First-principles data

crystal, space group, expt., theory, result
BaV4O8, C2/m, -, r2SCAN+U, calculated minimum direct band gap 0.51 eV
CaAl2SiO6, Cc, -, r2SCAN, calculated minimum direct band gap 5.71 eV
Na3UF8, I4/mmm, -, r2SCAN+U, calculated minimum direct band gap 1.68 eV; calculated band gap in the presence of spin-orbit coupling 1.39 eV
ZnBe2S3, Fdd2, -, r2SCAN, calculated minimum direct band gap 3.55 eV
BABF (BaAl(BO3)F2), P63/m, BaAl(BO3)F2 (P-62c): optical gap 7.52 eV (UV absorption edge), r2SCAN, calculated minimum direct band gap 7.46 eV
TaMoO4, I41md, -, r2SCAN+U, calculated minimum direct band gap 1.24 eV; calculated band gap in the presence of spin-orbit coupling 0.62 eV
KBiO2, C2/c, -, r2SCAN, calculated minimum direct band gap 2.15 eV; calculated band gap in the presence of spin-orbit coupling 2.10 eV
CsYZnTe3, Cmcm, -, r2SCAN+rVV10, calculated minimum direct band gap 1.73 eV; calculated band gap in the presence of spin-orbit coupling 1.52 eV
Ca10V6O25, P-6, -, r2SCAN, calculated minimum direct band gap 2.73 eV
CaWO4, P2/c, -, r2SCAN, calculated minimum direct band gap 4.01 eV; calculated band gap in the presence of spin-orbit coupling 3.84 eV
orthorhombic perovskite calcium zirconium sulfide, -, -, r2SCAN, calculated minimum direct band gap 1.55 eV
Ti8O13, R-3, -, r2SCAN+U, calculated minimum direct band gap 1.05 eV
Sc6ReO12, R-3, -, r2SCAN, calculated minimum direct band gap 0.60 eV; calculated band gap in the presence of spin-orbit coupling 0.50 eV
calcium hydride iodide (CaHI), P4/nmm, -, r2SCAN+rVV10, calculated minimum direct band gap 3.88 eV; calculated band gap in the presence of spin-orbit coupling 3.42 eV
Cs2Li2TiO4, P-1, -, r2SCAN, calculated minimum direct band gap 4.82 eV
Ag3AuS2, R32, -, r2SCAN, calculated minimum direct band gap 1.75 eV; calculated band gap in the presence of spin-orbit coupling 1.39 eV